Simulation summary

At the HSE06@PBE level, a (100)-oriented surface of ZrHfO₄ (space group Pmmn) (thickness t = 3.6 Å) shows an IP of 7.41 eV.
According to r²SCAN+rVV10, a neutral Sb-site vacancy (V_{Sb}) in FeNiSb (space group R3m) (periodic cell with 24 atoms) (remark: doubtful) has a net magnetic moment of the simulation cell (spin only) of 0.086 μB and a largest atomic spin magnetic moment of 3.300 μB.
According to rev-vdW-DF2, a (10-10)-oriented surface of TiSe (space group P6₃/mmc) (thickness t = 11.6 Å) has a calculated electronic band gap of 0.00 eV.
At the LDA level, EuTe (space group Fm-3m) shows an average Fermi velocity of 1.669 10⁵ m/s and a largest atomic spin magnetic moment of 6.768 μB. Experiment gives EuTe (Fm-3m) an ordered moment of 6.94 μB (NaCl type, for Eu, extrapolated to 0 K).
At the MACE-MPA-0 (machine-learned potential) level, a neutral Al vacancy (site 5 of 6) in Al2PAs (space group P3m1) (48-atom cell, from the pure elements) shows an energy of formation of 4.16 eV.
According to PBE, Cu₂MgO₃ (space group Pmmn) has a V/N of 10.4 A^3/atom. Measurements on Cu2MgO3 (Pmmn) find a volume of 9.94 Å³/atom (diffraction).
According to r²SCAN, BiSbSeTe₂ (space group Cm) has a heat of formation of -0.25 eV/atom.
At the PET-MAD-S 1.6 (machine-learned potential) level, a (11-20)-oriented surface of Sc₂InN₃ (space group P3m1) (thickness t = 6.9 Å) shows a surface energy per unit area of 1.63 J/m^2.
At the r²SCAN level, a (11-20)-oriented surface of Al₂AsBi (space group R3m) (thickness t = 8.6 Å) shows an IP of 4.91 eV.
At the HSE06@PBE level, a neutral O vacancy (site 3 of 3) in a sheet of H2Al2SO3 (32-atom cell) (remark: doubtful) shows an IP of 3.69 eV.
At the r²SCAN level, GaAlO3 (space group R32) shows a V/N of 9.1 A^3/atom.
According to PBE, the (100) surface of MnFeNi2 (space group I-4m2) (3.6 Å film) has an average nearest-neighbor distance ⟨dNN⟩ of 2.392 Å, a film thickness measured between the outermost atomic centers of 2.550 Å and a closest atom–atom distance of 2.364 Å.
At the optB88-vdW level, a freestanding sheet of Pt₂Sn₂S₇Se (space group Cm) (layer count 2) shows a reciprocal of the direction-averaged inverse hole effective mass of 1.197 mₑ.
At the PBEsol level, a (100)-oriented surface of MoAs₂ (space group C2/m) (thickness t = 15.8 Å) shows a surface energy per unit area of 1.34 J/m^2.
According to PBEsol, RePbBaNaO₆ (space group F-43m) (remark: doubtful) has a reciprocal of the direction-averaged inverse hole effective mass of 1.950 mₑ.
According to PBE+D3(BJ), a freestanding sheet of TiS₂ (space group P-3m1) (layer count 4) has a cleaving energy of 0.57 J/m^2.
At the PBEsol level, N replacing C (N_{C}) in GaTa₂C MAX phase (space group P6₃/mmc) (1 in every 8 substituted) (remark: doubtful) shows a substitutional energy of -0.57 eV.
According to PET-MAD-S 1.6 (machine-learned potential), Sb substituting for Te (site 5 of 7) in W2Mo2SeTe7 (space group Pm) (1 in 14) (remark: doubtful: it includes the strain energy of another functional's geometry) has a substitutional energy of 0.98 eV.
At the LDA level, Zn₄MgS₄O (space group Imm2) (remark: doubtful: it includes the strain energy of another functional's geometry) shows a heat of formation of -1.20 eV/atom.
At the PBE level, GaAlN₂ (space group Cm) shows a bulk modulus of 183 GPa.
According to PBE, a (001)-oriented surface of B20 CoSi (space group P2₁3) (thickness t = 11.0 Å) has a work function φ of 4.52 eV. In the lab, CoSi (P213) shows a work function of 4.87 eV (polycrystal).
According to PBE, neutral antisite Mg on the Ti sublattice (Mg_{Ti}) in normal spinel TiMg₂O₄ (periodic cell with 28 atoms) has an average outward relaxation of the first-neighbor shell around the defect of 0.147 Å and a displacement d_max of the most displaced host atom of 0.147 Å.
According to PBE, a (100)-cut slab of InPd₂Sb (slab thickness of about 8 Å, surface indexed in the ordered cell) has a work function φ of 4.41 eV.
According to PBEsol, a (0001)-oriented surface of Cu₃InO₂ (space group R-3m) (thickness t = 9.7 Å) has a work function φ of 4.58 eV.
At the PBEsol level, NiPdGe₂ (space group Pmn2₁) shows a heat of formation of -0.40 eV/atom.
According to PBEsol, Cu₂AgCo (space group P-6m2) has a magnetization M of 0.43 μ_B/atom.
At the TPSS level, Sn replacing Ge (Sn_{Ge}) in ThGeTe (space group I4/mmm) (25% Sn substitution) (remark: doubtful) shows a near-Fermi-level density of states (DOS, window half-width ≈ 0.4 eV) of 0.252 states/eV per atom.
According to r²SCAN, Ni2AlO4 (space group I41/amd) (remark: not the ground state) has a largest atomic spin magnetic moment of 1.375 μB.
At the PBEsol level, a (010)-oriented surface of orthorhombic Mo₂C (thickness t = 9.0 Å) shows a surface energy per unit area of 3.36 J/m^2.
At the HSE06 level, a (11-20)-oriented surface of Ga₂BAs₃ (space group P3m1) (thickness t = 5.8 Å) shows an IP of 5.47 eV.
At the PBEsol level, CrP (space group P6₃/mmc) shows a near-Fermi-level density of states (DOS, window half-width ≈ 0.2 eV) of 0.587 states/eV per atom and an average Fermi velocity of 3.629 10⁵ m/s.
At the r²SCAN level, a (0001)-oriented surface of hexagonal close-packed Ir (thickness t = 20.0 Å) shows a work function φ of 5.64 eV. Experimentally, Ir (Fm-3m) has a work function of 5.27 eV (thermionic).